formula & space group & system & functional & remark & result & measured \\
\hline
trigonal HfSSe & P3m1 & uniaxially strained by +1.5% along [0001] & PBE+D3(BJ) & - & mean transverse strain -0.071 % & - \\
In4AlSb5 & R3m & - & PET-MAD-S 1.6 (machine-learned potential) & - & elastic constant C44 19.97 GPa & - \\
CdGa2Se4 & P1 & - & PBE & doubtful: it includes the strain energy of another functional's geometry & formation energy -0.6 eV per atom & - \\
anatase O$_{2}$Ti & - & +3% (001) biaxial strain, out-of-plane dimension fixed & r²SCAN & - & lowest optical phonon at the zone centre (negative if imaginary) -61.54 cm⁻¹ & - \\
tetragonal CuMn$_{2}$S$_{4}$Sc & P4/mmm & - & PBE & - & volume 16 Å³ per atom & - \\
cubic AlCu & Pm$\bar{3}$m & - & PBE+SOC & - & volume 13 Å³ per atom & AlCu (C2/m): volume = 14.03 Å³/atom (diffraction) \\
tetragonal O$_{2}$V & I4/m & - & PBE & doubtful: differences from other cells or methods may come from unequal k-meshes, smearings or other settings & spin polarisation near the Fermi level 94.45 % & - \\
rhombohedral Ga$_{3}$InO$_{6}$ & R3 & - & HSE06@PBE & - & calculated smallest direct gap 4.175 eV & In0.5Ga1.5O3 (alloy, monoclinic beta-Ga2O3 type (dominant), C2/m): band gap = 4.55 eV (film) \\